First-principles data

Task: estimate the DFT (PBEsol) result for cubic KTaO₃ (under biaxial strain of -0.8% in the (001) plane) (remark: without LO-TO splitting).
Answer: highest phonon wavenumber at q = 0 (without LO–TO splitting) 562 cm⁻¹
Measurements on unstrained KTaO3 (Pm-3m) find a highest zone-centre phonon of 543 cm⁻¹ (powder, 300 K, infrared reflectivity).

Q: What does CHGNet 0.3.0 (machine-learned potential) give for tetragonal Co₃Ni₃PdZn (space group P4mm) (under biaxial strain of -1.5% in the (110) plane)?
A: The total energy per atom referenced to zero strain is 2.431 meV atom⁻¹ and the half-trace of the in-plane stress tensor (compression negative) is -2.293 GPa.

Q: What does DFT (PBEsol) give for CoS2 (space group Pa-3) (at 1.5 GPa)?
A: The average DOS within approximately ±0.4 eV of the Fermi level is 0.598 states/eV per atom, the DOS spin polarization near E_F is 18.72 % and the largest atomic spin magnetic moment is 0.646 μB.
In experiments on CoS2 (Pa-3) at ambient pressure, the ordered moment is 0.85 μB (for Co, neutron diffraction).

Q: What does PBE+D3(BJ) give for trigonal ordered GaTe₀.₂₅Se₀.₅S₀.₂₅ (space group P3m1) (biaxially strained by -3.6% in the (0001) plane, cell otherwise fixed) (remark: without LO-TO splitting)?
A: The highest phonon wavenumber at q = 0 (without LO–TO splitting) is 334 cm⁻¹.

Task: estimate the PET-MAD-S 1.6 (machine-learned potential) result for monoclinic Mg₁₀Al₃Sn (space group Cm).
Answer: Voigt–Reuss–Hill shear modulus 24.43 GPa, Young's modulus (Voigt–Reuss–Hill average) 62.33 GPa, ν (Hill average) 0.276, polycrystalline longitudinal elastic wave velocity v_l 5.698 km/s, transverse acoustic velocity v_T in polycrystalline form 3.170 km/s and Debye temperature derived from elastic moduli 377.4 K

Task: estimate the DFT (PBEsol) result for half-Heusler TiNiSb.
Answer: average DOS within approximately ±0.2 eV of the Fermi level 1.062 states/eV per atom, ⟨v_F⟩ 2.548 10⁵ m/s, Voigt–Reuss–Hill shear modulus 64.35 GPa, Young's modulus (Voigt–Reuss–Hill average) 167.8 GPa, elastic constant C11 229.9 GPa and elastic constant C12 99.16 GPa

Q: What does DFT (r2SCAN) give for tetragonal SrAl₂HfO₆ (space group P4/mmm)?
A: The formation enthalpy is -3.3 eV/atom.

Q: What does DFT (r2SCAN) give for tetragonal Ru₄RhCoAl₆ (space group P4mm)?
A: The average DOS within approximately ±0.4 eV of the Fermi level is 0.496 states/eV per atom.

Task: estimate the DFT (PBEsol) result for cubic CoFe₂O₄ (space group Fd-3m) (remark: doubtful).
Answer: net magnetic moment μ 0.6 μB per atom
As measured, it has a saturation moment per atom of 0.529 μB (inverse spinel, extrapolated to 0 K).

Q: What does DFT (PBE) give for monoclinic TmHo₃Mn₈ (space group Cm)?
A: The formation enthalpy is 0.0 eV/atom.

Q: What does DFT (PBEsol) give for wurtzite InN (biaxially strained by -4.5% in the (10-10) plane, cell otherwise fixed)?
A: The total energy per atom referenced to zero strain is 65.64 meV atom⁻¹ and the half-trace of the in-plane stress tensor (compression negative) is -16.44 GPa.

Q: What does GW (G₀W₀@PBEsol) give for orthorhombic ordered Zr₀.₅Ti₀.₅O₂ (space group Cmmm) (under biaxial strain of -2.4% in the (100) plane)?
A: The calculated energy gap is 3.7 eV.
In experiments on unstrained Zr0.5Ti0.5O2 (alloy, Pbcn), the band gap is 3.65 eV (diffuse reflectance at room temperature).

Q: What does PET-MAD-S 1.6 (machine-learned potential) give for monoclinic In₆P₅As (space group Cm)?
A: The mean atomic volume is 26 Å³/atom.

Task: estimate the DFT-LDA result for CsSnI2Br (space group P4/mmm) (remark: without LO-TO splitting).
Answer: highest phonon wavenumber at q = 0 (without LO–TO splitting) 78 cm⁻¹

Q: What does SevenNet-l3i5+D3(BJ) (machine-learned potential) give for cubic Ba₂GaTaO₆ (space group Fm-3m)?
A: The formation enthalpy is -2.8 eV/atom.

Q: What does DFT (r2SCAN) give for CrVO4-type PVO4 (space group Cmcm)?
A: The net magnetic moment μ is 0.0 μB per atom.

Q: What does PET-MAD-S 1.6+D3(BJ) (machine-learned potential) give for zinc-blende SnC (space group F-43m)?
A: The Vickers hardness (empirical model) is 12.92 GPa, the polycrystalline longitudinal elastic wave velocity v_l is 6.079 km/s, the transverse acoustic velocity v_T in polycrystalline form is 3.545 km/s and the Debye temperature derived from elastic moduli is 465.2 K.

Q: What does PET-MAD-S 1.6 (machine-learned potential) give for monoclinic In₆PAs₂Sb₃ (space group Pm) (remark: without LO-TO splitting)?
A: The highest phonon wavenumber at q = 0 (without LO–TO splitting) is 292 cm⁻¹.

Task: estimate the GFN1-xTB (tight binding) result for rhombohedral Ga₇PAs₆ (space group R3m) (under biaxial strain of -3.6% in the (0001) plane).
Answer: mean atomic volume 23 Å³/atom

Q: What does HSE06@PBE give for rhombohedral ordered In₀.₅Ga₁.₅O₃ (space group R3)?
A: The calculated energy gap is 3.8 eV.
When In0.5Ga1.5O3 (alloy, monoclinic beta-Ga2O3 type (dominant), C2/m) is measured, the band gap is 4.55 eV (film).

Q: What does DFT (r2SCAN) give for Ru2Rh (space group C2/c) (+2.4% uniaxial strain along [001])?
A: The unit cell dimension a is 8.145 Å, the unit-cell edge length b is 4.669 Å, the c is 5.198 Å, the crystallographic density D_x is 12.30 g/cm3, the mean nearest-neighbor separation is 2.634 Å and the distance from ruthenium to the closest atom in its first coordination shell is 2.634 Å.

Task: estimate the DFT (PBEsol) result for rhombohedral ordered InGa₀.₅Al₀.₅O₃ (space group R3) (under biaxial strain of -4.5% in the (0001) plane).
Answer: relative change in the (0001) interplanar spacing 3.967 %

Task: estimate the GFN1-xTB (tight binding) result for an atomically thin sheet of ordered W₀.₅Mo₀.₅S₂ (both in-plane lattice constants changed by +1%).
Answer: calculated direct band gap 1.618 eV

Task: estimate the PBE+D3(BJ) result for CuSb2GaTe5 (space group P3m1).
Answer: unit cell dimension a 4.135 Å, c 16.36 Å, crystallographic density D_x 6.955 g/cm3 and mean nearest-neighbor separation 2.893 Å